Crystal; Space group; Case; Theory; Remark; Result; experiment
In4HgAs4Se; No. 160; -; the study of doping limits (r2SCAN, against HSE06's band edges); -; "n-type doping limit below the conduction-band bottom -0.727 eV; p-type doping limit above the valence-band top 0.71 eV"; -
gamma-TiAl; P4/mmm; (100) surface; DFT (PBEsol); -; surface energy 2.12 J/m²; -
CdBiS2Br; No. 12; -; r2SCAN+rVV10; -; "shear modulus 23 GPa; Young's modulus 59 GPa"; -
monoclinic sodium antimony disulfide; -; -; hybrid DFT (HSE06); -; calculated least direct gap 1.57 eV; NaSbS2 (alloy, Fm-3m): smallest direct gap 2.0 eV (film, optical absorption)
half-Heusler NiMgSb; -; -; DFT (r2SCAN); -; "shear modulus 51 GPa; Young's modulus 128 GPa"; -
IrScBa2O6; No. 225; neutral vacancy on the O sublattice (V(O)); DFT (r2SCAN); -; change of the net moment by a vacancy 0.00 μB; -
ZnCuKTe2; No. 62; -; DFT (r2SCAN); -; energy of formation -0.62 eV per atom; -
ZnSr2Si3; No. 69; (012) face; DFT (r2SCAN); -; surface energy 0.74 J/m²; -
Na2ReBr6; R-3; -; r2SCAN+rVV10; -; "barrier to sliding 2.66 meV/Å²; barrier to sliding, at the harder gap if there are two 2.66 meV/Å²"; -
KAsSe2; No. 9; neutral vacancy on the Se sublattice (V(Se)); DFT (r2SCAN); -; change of the net moment by a vacancy 0.00 μB; -
Ga3BN20O56; No. 82; (001) face; r2SCAN+rVV10; may be polar; surface energy 0.23 J/m²; -
Ti8ON4; No. 115; -; DFT (r2SCAN); -; "shear modulus 88 GPa; Young's modulus 232 GPa"; -
GaMgH5; No. 62; -; DFT (r2SCAN); -; "density 1.96 g/cm³; energy above competing phases 57 meV/atom; cohesive energy 2.38 eV/atom"; -
TlGaSe2 (thallium gallium diselenide); No. 140; -; DFT (r2SCAN); -; volume 26.7 Å³ per atom; volume 26.01 Å³/atom (diffraction)
Mg3Zn11; Immm; -; DFT (r2SCAN); -; net moment 0.00 μB per atom; -
In2Mg2Te2Se3; No. 164; -; r2SCAN+rVV10; -; net moment 0.00 μB per atom; -
AlIn7As8; No. 216; interstitial Fe (Fe(i)); r2SCAN+rVV10, against HSE06's band edges; -; defect's deepest level, from the nearer band edge 0.22 eV; -
TlSrVO4; P212121; -; DFT (r2SCAN); -; "shear modulus 32 GPa; Young's modulus 82 GPa"; -
GaMg2Li; No. 225; (110) face; DFT (r2SCAN); on (110), nearest to Ga and Li; "barrier to splitting gaseous H2 in r2SCAN 0.749 eV; transition-state energy for splitting H2 in r2SCAN 0.75 eV"; -
MgGeB2O6; No. 148; -; r2SCAN+U; -; "density 4.10 g/cm³; energy above competing phases -3 meV/atom"; -
inverse spinel zinc orthostannate; No. 74; -; r2SCAN (on a learned potential's structures, which DFT didn't relax again where its forces were small, with any size correction from that potential's own relaxations); -; migration barrier for interstitial H along the easiest path 0.202 eV; -
BiPdCa; No. 62; -; r2SCAN+rVV10; -; "density 8.28 g/cm³; energy above competing phases -57 meV/atom; cohesive energy 3.89 eV/atom; states at Fermi level 0.47 per eV per atom"; -
Zn3Zr4; No. 191; -; DFT (r2SCAN); -; energy of formation -0.26 eV per atom; -
Ta4Fe2N; Fd-3m; -; DFT (r2SCAN); -; bulk modulus 240 GPa; -